Computed values

When antifluorite dirhodium phosphide is calculated with r²SCAN+rVV10, the cell volume per atom is 14 A^3/atom. In the lab, it shows a volume of 13.85 Å³/atom (diffraction).